DFT results

We ran RPBE on the (11-20) Al2AsP surface [No. 166] (t_film = 16.4 Å) and found that its calculated band-gap energy is 0.00 eV. We ran DFT (PBEsol) on the (010) hafnium titanate surface [No. 7] (t_film = 14.2 Å) and found that its avg. NN distance rNN is 1.903 Å, its film thickness (nucleus to nucleus) is 13.73 Å and its shortest interatomic distance d_min is 1.809 Å. When Ge2Sb2Se5 [No. 8] is calculated with r²SCAN+rVV10 (remark: doubtful: it includes the strain energy of another functional's geometry), the formation energy from the elements is -0.19 eV atom⁻¹. When monoclinic Ga2S3 [Cc] is calculated with HSE06@PBE, the calculated minimum direct energy gap is 2.601 eV. In experiments on it, the band gap is 3.2 eV. When As2CsFe2 [No. 139] is calculated with DFT (PBEsol), the volume is 20.9 Å^3/atom. We ran Vashishta (force field) on the (110) surface of zinc-blende InP [F-43m] (18.7 Å film) and found that its surface energy σ is 0.60 J/m². Experimentally, the (110) surface of InP (F-43m) has a surface energy of 0.86 J/m² ((110) face, fracture surface energy). When the (010) TaW surface [No. 65] (t_film = 13.8 Å) is calculated with DFT (PBE), the avg. NN distance rNN is 2.764 Å, the film thickness (nucleus to nucleus) is 11.55 Å and the shortest interatomic distance d_min is 2.699 Å. We ran PET-OMat-S (machine-learned potential) on a tantalum atom occupying a tin lattice site in cesium hexaiodostannate(IV) [No. 225] (1 of 4 replaced) and found that its energy of substitution is -0.92 eV. We ran DFT (PBEsol) on the (100) IrO4Ru surface [No. 113] (t_film = 4.5 Å) and found that its surface energy σ is 1.95 J/m². When the (10-10) w-aluminum nitride surface (t_film = 8.1 Å) is calculated with PBEsol+D3(BJ), the calculated minimum direct energy gap is 2.656 eV. As measured, bulk AlN (wurtzite, P63mc) has a band gap of 6.2 eV (298 K). We ran DFT (PBEsol) on the neutral silicon self-interstitial in beta-silicon nitride (28 atoms/cell) and found that its greatest distance moved by any host atom is 0.073 Å. When MoSeTe [No. 164] is calculated with HSE06@PBE, the calculated band-gap energy is 0.90 eV. When AsSbSe2Te [No. 160] is calculated with HSE06@PBE (remark: doubtful), the calculated band-gap energy is 0.54 eV. When the (100) surface of TiSi [Cmmm] (7.3 Å film) is calculated with SevenNet-l3i5 (machine-learned potential), the surface energy σ is 1.40 J/m². We ran DFT (r2SCAN) on Zn substituting for Cu in delafossite CuAlO2 [R-3m] (1 in 7) and found that its a-axis length is 2.843 Å, its c is 17.15 Å, its average of the 2 shortest interatomic distances from the doping site is 1.993 Å and its relative variation of the volume per atom is 1.011 %. When CoPZr2 [No. 11] is calculated with RPBE, the DOS within ~0.2 eV of EF is 0.828 states/eV per atom. When the (110) zinc-blende silicon carbide surface (slab thickness 12.4 Å, H-passivated) is calculated with HSE06@PBE, the conduction band minimum below the vacuum level is 2.91 eV. When an indium atom occupying a calcium lattice site in Ca2F6Sr [No. 139] (doped with 10% indium) is calculated with DFT (PBE), the total spin magnetic moment of the cell is 1 μ_B and the largest local magnetic moment (spin contribution) is 0.288 μ_B. We ran DFT (PBE) on the (110) face-centered cubic palladium surface (t_film = 12.5 Å) and found that its avg. NN distance rNN is 2.738 Å, its film thickness (nucleus to nucleus) is 10.99 Å and its shortest interatomic distance d_min is 2.712 Å. When the (11-20) iron palladium surface [No. 166] (t_film = 9.5 Å) is calculated with DFT (PBE) (remark: doubtful), the spin polarisation in the vicinity of the Fermi level is -56.70 %. We ran hybrid DFT (HSE06) on the (100) CdTe5Zn4 surface [No. 119] (t_film = 8.9 Å) and found that its calculated minimum direct energy gap is 2.402 eV. We ran DFT (PBE) on neutral antisite indium on the gallium sublattice in AlGaInN3 [No. 156] (-1.5% biaxial strain in the (0001) plane of the ordered structure, 24-atom supercell) and found that its average nearest-neighbor outward relaxation at the defect site is 0.139 Å and its greatest distance moved by any host atom is 0.165 Å. When Ag2Li [No. 164] is calculated with DFT (PBE), the volume is 16.9 Å^3/atom. We ran DFT (PBEsol) on the (11-20) Pb5SSe2Te2 surface [No. 160] (t_film = 6.6 Å) and found that its conduction band minimum below the vacuum level is 4.07 eV. We ran hybrid DFT (HSE06) on AsB4N3 [No. 215] and found that its calculated band-gap energy is 1.67 eV. When Ge2C3Si3 [P3m1] is calculated with DFT (r2SCAN), the DOS within ~0.4 eV of EF is 0.130 states/eV per atom. We ran WC on the (110) β-MnNi surface (t_film = 12.2 Å) and found that its work function is 4.50 eV. We ran PET-OMat-S (machine-learned potential) on a tellurium atom occupying an antimony lattice site (site 2 of 2) in AsGa2Sb [No. 160] (1 of 8 replaced) and found that its energy of substitution is -0.18 eV. When a neutral titanium vacancy (site 1 of 4) in CN2Ti3 [No. 12] (36 atoms/cell) is calculated with DFT (r2SCAN), the average nearest-neighbor outward relaxation at the defect site is 0.088 Å and the greatest distance moved by any host atom is 0.109 Å. When Hf3S5Te [No. 8] is calculated with DFT-LDA (remark: doubtful: it includes the strain energy of another functional's geometry), the formation energy from the elements is -1.54 eV atom⁻¹. When the (001) ε-FeSi-type nickel monosilicide surface (t_film = 9.0 Å) is calculated with DFT-LDA, the surface energy σ is 1.16 J/m². When the (10-10) surface of wurtzite ZnO [P63mc] (5.7 Å film) is calculated with HSE06@PBE, the conduction band minimum below the vacuum level is 4.45 eV. In experiments on it, the electron affinity is 4.6 eV ((10-10) face).